{"compound": "Au", "space_group": "Im-3m", "system": "(110)-oriented surface, 9.2 Å thick film", "method": "EAM (force field)", "surface energy σ [J/m²]": 0.95, "experiment": "Au (Fm-3m): mean surface energy 1.41 J/m² (at melting point, in vacuum, zero creep)"}
{"compound": "Ge6SiC", "space_group": "P3m1", "system": "Mn substitutional on Si, 1-in-4 replacement", "method": "PET-OMat-S (machine-learned potential)", "substitution energy E_sub [eV]": 1.73}
{"compound": "Mo", "system": "Re on a lattice site, 1-in-32 replacement", "method": "DFT-PBE", "electronic DOS in a window of about ±0.4 eV centered on the Fermi energy [states/eV per atom]": 0.691}
{"compound": "cubic Li3Sb", "system": "(110)-oriented surface, 18.5 Å thick film", "method": "TPSS", "calculated minimum direct band gap [eV]": 1.047, "experiment": "Li3Sb (Fm-3m): smallest direct gap 3.1 eV (film, optical)"}
{"compound": "TiNbCN", "space_group": "P4/mmm", "system": "Ta substitutional on Nb, 1-in-8 replacement", "method": "DFT-PBE", "electronic DOS in a window of about ±0.4 eV centered on the Fermi energy [states/eV per atom]": 0.380}
{"compound": "ordered Mg0.2Hg0.2Zn0.6S", "space_group": "Cm", "system": "neutral Hg on the Zn site (site 3 of 3), 30-atom host supercell, chemical potentials taken from the elemental phases", "method": "DFT-PBE", "remark": "doubtful: it includes the strain energy of another functional's geometry", "E_f [eV]": 1.59}
{"compound": "ordered Ga0.25Al0.75P0.25As0.75", "space_group": "R3m", "system": "Zn substitutional on Ga, 1-in-4 replacement", "method": "DFT-PBE", "a-axis length [Å]": 4.007, "lattice parameter c [Å]": 39.45, "mean dopant–neighbour distance over the 4 closest atoms [Å]": 2.433, "relative change in volume per atom [%]": -0.132}
{"compound": "rock-salt YN", "space_group": "Fm-3m", "system": "(001) surface, 9.7 Å film", "method": "LAK", "EA [eV]": 2.55}
{"compound": "InGaSSe", "space_group": "R3m", "method": "PBE+D3(BJ)", "atomic volume [A^3/atom]": 25.1}
{"compound": "Si3CGe2", "space_group": "I-4m2", "system": "neutral Si-on-Ge antisite, 30-atom cell", "method": "GFN1-xTB (tight binding)", "electronic DOS in a window of about ±0.4 eV centered on the Fermi energy [states/eV per atom]": 0.097}
{"compound": "ordered BiSbSe0.5Te2.5", "space_group": "C2/m", "system": "freestanding sheet, thickness 1 layer", "method": "HSE06@PBE", "EA [eV]": 4.20}
{"compound": "SnSiSTe3", "system": "sheet", "method": "DFT-PBEsol", "remark": "doubtful", "vacuum work function [eV]": 5.01}